In experiments on ZnSb (Pbca), the longitudinal speed of sound is 3.91 km/s (at room temperature, from ultrasonic elastic constants), the transverse speed of sound is 2.25 km/s (at room temperature, from ultrasonic elastic constants) and the Debye temperature is 225 K (orthorhombic, 80 K). Within rVV10, CdSb-type ZnSb is found to have a sound velocity, longitudinal of 3.68 km s⁻¹, a transverse sound velocity of 2.11 km s⁻¹ and a Debye temperature (ΘD) of 235 K.
In the lab, CsLiSO4 (Pnma) shows a = 8.809, b = 5.449, c = 9.444 Å (diffraction, on the paper's own axes). Within r2SCAN+rVV10, CsLiSO4 [Pnma] is found to have an a of 8.480 Å, a b of 5.422 Å and a c-axis lattice parameter of 9.529 Å.